Calculated properties

r²SCAN run on Mg5NiZn4 (space group P4/mmm) finished: shear modulus = 28.9 GPa, Young's modulus = 75.3 GPa, Poisson ratio = 0.30, density = 4.44 g/cm³, hydrostatic bulk modulus = 64.1 GPa, universal anisotropy index = 6.0
r²SCAN run on hexagonal silver chromium diselenide (space group No. 194) finished: shear modulus = 15.8 GPa, Young's modulus = 43.8 GPa, Poisson ratio = 0.38, density = 5.78 g/cm³, hydrostatic bulk modulus = 56.8 GPa, universal anisotropy index = 17; vs experimental value: AgCrSe2 (R3m): bulk modulus = 57.8 GPa (roughly, at room temperature, from ultrasonic speeds of sound)
r²SCAN run on monoclinic intermetallic TiPtCu2 (space group No. 11) finished: shear modulus = 62.2 GPa, Young's modulus = 167 GPa, Poisson ratio = 0.34, density = 11.3 g/cm³, hydrostatic bulk modulus = 174 GPa, universal anisotropy index = 0.40
r²SCAN run on rhombohedral CoAuSe2 (cobalt gold selenide) (space group No. 166) finished: shear modulus = 35.5 GPa, Young's modulus = 94.6 GPa, Poisson ratio = 0.33, density = 8.71 g/cm³, hydrostatic bulk modulus = 86.9 GPa, universal anisotropy index = 3.0
r²SCAN run on monoclinic intermetallic MnFe2Zn6 (space group No. 12) finished: shear modulus = 38.0 GPa, Young's modulus = 102 GPa, Poisson ratio = 0.35, density = 7.69 g/cm³, hydrostatic bulk modulus = 110 GPa, universal anisotropy index = 8.8
r²SCAN run on tetragonal SrIr2GaGe (strontium iridium gallium germanide) (space group No. 129) finished: shear modulus = 54.1 GPa, Young's modulus = 143 GPa, Poisson ratio = 0.32, density = 10.9 g/cm³, hydrostatic bulk modulus = 135 GPa, universal anisotropy index = 0.10
r²SCAN run on rhombohedral Ba3Al(BO3)3 (space group No. 148) finished: shear modulus = 49.7 GPa, Young's modulus = 127 GPa, Poisson ratio = 0.28, density = 4.96 g/cm³, hydrostatic bulk modulus = 95.7 GPa, universal anisotropy index = 0.42
r2SCAN+rVV10 run on monoclinic Ba2SiAs2 (space group No. 14) finished: shear modulus = 25.6 GPa, Young's modulus = 63.4 GPa, Poisson ratio = 0.24, density = 4.91 g/cm³, hydrostatic bulk modulus = 40.2 GPa, universal anisotropy index = 0.60
r²SCAN run on hexagonal CuAuGa2O4 (copper gold gallium oxide) (space group No. 187) finished: shear modulus = 63.0 GPa, Young's modulus = 169 GPa, Poisson ratio = 0.34, density = 8.40 g/cm³, hydrostatic bulk modulus = 171 GPa, universal anisotropy index = 2.5
r²SCAN run on Ruddlesden–Popper Nd2Ti2O5S2 finished: shear modulus = 62.6 GPa, Young's modulus = 163 GPa, Poisson ratio = 0.30, density = 5.09 g/cm³, hydrostatic bulk modulus = 133 GPa, universal anisotropy index = 0.85
r2SCAN+U run on tetragonal Ba2LaCr2TaO8 (space group No. 123) finished: shear modulus = 93.2 GPa, Young's modulus = 228 GPa, Poisson ratio = 0.22, density = 7.17 g/cm³, hydrostatic bulk modulus = 131 GPa, universal anisotropy index = 0.43
r2SCAN+rVV10 run on C10H8O6Zn (space group C2/c) finished: shear modulus = 6.0 GPa, Young's modulus = 15.9 GPa, Poisson ratio = 0.32, density = 1.92 g/cm³, hydrostatic bulk modulus = 12.6 GPa, universal anisotropy index = 7.9
r²SCAN run on tetragonal aluminum arsenide (space group No. 136) finished: shear modulus = 29.7 GPa, Young's modulus = 77.8 GPa, Poisson ratio = 0.31, density = 3.53 g/cm³, hydrostatic bulk modulus = 67.8 GPa, universal anisotropy index = 0.56; vs experimental value: AlAs (F-43m): shear modulus = 42.4 GPa, Young's modulus = 116 GPa, Poisson's ratio = 0.27; AlAs (phase not stated): density = 3760 kg/m³ (4 K); AlAs (zincblende, F-43m): bulk modulus = 74 GPa
r²SCAN run on tetragonal CaRuIrGe2 (calcium ruthenium iridium germanide) (space group No. 119) finished: shear modulus = 65.6 GPa, Young's modulus = 167 GPa, Poisson ratio = 0.27, density = 8.83 g/cm³, hydrostatic bulk modulus = 121 GPa, universal anisotropy index = 0.26
r2SCAN+rVV10 run on triclinic C21H13CdNO4 (space group No. 2) finished: shear modulus = 8.3 GPa, Young's modulus = 22.0 GPa, Poisson ratio = 0.33, density = 1.86 g/cm³, hydrostatic bulk modulus = 16.9 GPa, universal anisotropy index = 4.4
r²SCAN run on monoclinic Hf2ZrNbN4 (hafnium zirconium niobium nitride) (space group No. 10) finished: shear modulus = 162 GPa, Young's modulus = 407 GPa, Poisson ratio = 0.26, density = 10.8 g/cm³, hydrostatic bulk modulus = 278 GPa, universal anisotropy index = 0.62
r2SCAN+U run on monoclinic Co3In2O8 (cobalt indium oxide) (space group No. 12) finished: shear modulus = 76.1 GPa, Young's modulus = 203 GPa, Poisson ratio = 0.33, density = 6.55 g/cm³, hydrostatic bulk modulus = 200 GPa, universal anisotropy index = 0.70
r²SCAN run on tetragonal intermetallic NiCu2Zn (space group No. 119) finished: shear modulus = 63.9 GPa, Young's modulus = 170 GPa, Poisson ratio = 0.33, density = 9.05 g/cm³, hydrostatic bulk modulus = 166 GPa, universal anisotropy index = 1.7
r²SCAN run on tetragonal intermetallic MnPd2Pt5 (space group No. 139) finished: shear modulus = 76.3 GPa, Young's modulus = 206 GPa, Poisson ratio = 0.35, density = 17.2 g/cm³, hydrostatic bulk modulus = 224 GPa, universal anisotropy index = 0.55
r²SCAN run on orthorhombic intermetallic BaPt3Al5 (space group No. 63) finished: shear modulus = 47.0 GPa, Young's modulus = 123 GPa, Poisson ratio = 0.31, density = 8.22 g/cm³, hydrostatic bulk modulus = 108 GPa, universal anisotropy index = 0.28
r²SCAN run on cubic Cd4Be3Si3O12S (space group No. 218) finished: shear modulus = 44.4 GPa, Young's modulus = 119 GPa, Poisson ratio = 0.34, density = 4.30 g/cm³, hydrostatic bulk modulus = 123 GPa, universal anisotropy index = 0.09
r2SCAN+rVV10 run on Hf(BH4)4 (space group P-43m) finished: shear modulus = 5.2 GPa, Young's modulus = 12.9 GPa, Poisson ratio = 0.24, density = 2.09 g/cm³, hydrostatic bulk modulus = 8.2 GPa, universal anisotropy index = 0.47; vs experimental value: density = 1.85 g/cm³
r2SCAN+rVV10 run on triclinic barium hexafluoroarsenate (space group No. 2) finished: shear modulus = 15.5 GPa, Young's modulus = 38.6 GPa, Poisson ratio = 0.24, density = 4.38 g/cm³, hydrostatic bulk modulus = 24.6 GPa, universal anisotropy index = 1.2
r²SCAN run on orthorhombic intermetallic Dy2NiSn6 (space group No. 65) finished: shear modulus = 44.2 GPa, Young's modulus = 110 GPa, Poisson ratio = 0.24, density = 8.42 g/cm³, hydrostatic bulk modulus = 69.2 GPa, universal anisotropy index = 0.22